DFT results

rev-vdW-DF2 gives h-GaTe a cell volume per atom of 30.8 Å^3/atom. Experiment gives GaTe (C2/m) a volume of 29.94 Å³/atom (diffraction). SevenNet-l3i5 (machine-learned potential) gives cubic HfO2 (Fm-3m) an E_f of -3.47 eV per atom. Experiment gives HfO2 (monoclinic, P21/c) a formation enthalpy of -1113 kJ/mol, or -3.845 eV/atom (298 K). AM05 predicts that Zr6NbN7 (R-3m) (-0.5% biaxial strain in the (0001) plane) has a calculated band gap of 0.00 eV. DFT (PBE) predicts that Al3Ag2Co (P3m1, no. 156) (-3% [1-100] uniaxial strain) (remark: doubtful) has a strain energy Es of 3.420 meV atom⁻¹. DFT (PBE) predicts that Tl3Lu (Pm-3m, no. 221) (in the unit cell of LaTl3) has an average band velocity magnitude at EF of 6.221 10⁵ m/s, a direction-averaged ωp of 6.526 eV and a ⟨ρλ⟩ (orientational average) of 10.12 10⁻¹⁶ Ω m². DFT (PBE) predicts that VMoSeTe3 (P3m1, no. 156) (remark: doubtful: it includes the strain energy of another functional's geometry) has an E_f of -0.34 eV per atom. DFT (PBE) predicts that ScYSi2O7 (C2, no. 5) (-1% [100] uniaxial strain) has a calculated lowest direct band-gap energy E_dir of 4.828 eV. MACE-MPA-0 (machine-learned potential) gives ordered NiGa0.25Al1.75 (R3m, no. 160) a G_VRH of 48.18 GPa, a Hill Young's modulus EH of 125.5 GPa, a c11 of 172.5 GPa, a c12 of 74.44 GPa, a c13 of 71.43 GPa and a c33 of 176.3 GPa. PET-OMat-S (machine-learned potential) gives ordered PtCoSi0.5Ge1.5 (Pm, no. 6) a cell volume per atom of 14.7 Å^3/atom. AM05 predicts that Ni7Ge2Si2 (P3m1, no. 156) (P = 4 GPa) has a calculated band gap of 0.00 eV. DFT (PBEsol) gives ordered Ga0.875Al0.125As (P3m1, no. 156) an E_f of -0.32 eV per atom. DFT (PBEsol) gives CuMg2GeO4 (Cm, no. 8) an E_f of -1.78 eV per atom. DFT (PBEsol) gives AlN ((0001) biaxial strain, ε = -0.75%) a static εr of 8.6. When unstrained AlN (P63mc) is measured, the static permittivity is 8.9 (at 1 GHz). DFT (PBEsol) predicts that Zn3HgCd2Te6 (P3m1, no. 156) (P3m1 ordered phase, 40% dissimilar pairs) has a cell volume per atom of 31.1 Å^3/atom. DFT (PBEsol) predicts that Fe2ScAlO6 (R3, no. 146) has an E_f of -2.31 eV per atom. MACE-MPA-0 (machine-learned potential) gives AlScGaInO6 (R3, no. 146) (-1.5% [0001] uniaxial strain) a strain energy Es of 1.651 meV atom⁻¹ and a longitudinal stress in uniaxial tension (+) or compression (−) of -3.195 GPa. DFT (r2SCAN) gives NiCo4Fe5 (P4/mmm, no. 123) an electronic DOS in a window of about ±0.2 eV centered on the Fermi energy of 0.621 states/eV per atom, a spin polarization near the Fermi level of -58.68 % and a maximum site-projected spin moment of 3.061 μ_B. DFT (PBEsol) gives BiMg14LiO16 (P4/mmm, no. 123) ((001) biaxial strain, ε = +2%) a lattice parameter along the a axis of 8.755 Å, a c-axis lattice parameter of 4.263 Å, a D_calc of 4.128 g/cm3, an average nearest-neighbour interatomic distance of 2.079 Å, a smallest first-neighbour distance of lithium of 2.132 Å and a longest Li bond length in the first coordination shell of 2.247 Å. DFT (PBEsol) predicts that FeBa2Te3 (P-6, no. 174) has an E_f of -0.64 eV per atom. EAM (force field) predicts that CoAg2Cu (P2/m) (-1.6% biaxial strain in the (010) plane) has a strain energy Es of 4.964 meV atom⁻¹ and a mean biaxial stress (tension positive) of -3.392 GPa. PET-OMAD-S+D3(BJ) (machine-learned potential) predicts that Ga4CaO7 (C2/c, no. 15) ((001) biaxial strain, ε = +1%) has a cell volume per atom of 13.4 Å^3/atom. When unstrained Ga4CaO7 (C2/c) is measured, the volume is 13.36 Å³/atom (diffraction). DFT-LDA gives SnAu2Tl2S4 (Ibam, no. 72) a harmonic average of the effective mass of holes over crystal directions of 0.980 mₑ. DFT (PBE) gives ordered TiGe0.25Si1.75 (C2, no. 5) a cell volume per atom of 14.4 Å^3/atom. GFN1-xTB (tight binding) gives an atomically thin sheet of PtSnZr2Se8 (uniaxial strain εxx = -1.6%, x ∥ shortest lattice vector) a strain energy Es of 1.308 meV atom⁻¹ and a uniaxial membrane stress (negative in compression) of -0.605 N/m. rev-vdW-DF2 predicts that GaCuO2 (Cmc2_1, no. 36) ((001) biaxial strain, ε = +0.75%) has a cell volume per atom of 12.1 Å^3/atom. As measured, unstrained GaCuO2 (R-3m) has a volume of 11.32 Å³/atom (diffraction). rVV10 gives Ga2S2Se (P-3m1, no. 164) a cell volume per atom of 23.5 Å^3/atom. LDA (VWN) predicts that NiMn2AuO4 (Pmmm, no. 47) has a calculated band gap of 0.00 eV. DFT (r2SCAN) predicts that Re2AuLiO8 (I-4, no. 82) has a cell volume per atom of 13.4 Å^3/atom. DFT (PBE) predicts that ordered Rb0.6Na0.4Br (I4/mmm, no. 139) (in the unit cell of K3Na2Br5) has a lowest optical phonon frequency at Γ (imaginary shown as negative) of 15.30 cm-1. DFT-LDA predicts that SnRu2Sr3O9 (P4/mmm, no. 123) (remark: doubtful: it includes the strain energy of another functional's geometry) has an E_f of -2.32 eV per atom. PBE+D3(BJ) gives GeSSe (P3m1, no. 156) a c44 of 11.19 GPa and a VRH Poisson's ratio of 0.265. PET-MAD-S 1.6 (machine-learned potential) predicts that Al2Cu (P-3m1) (+1.5% uniaxial strain along [1-100]) (remark: without LO-TO splitting) has an ω_max(Γ) of 350 cm-1.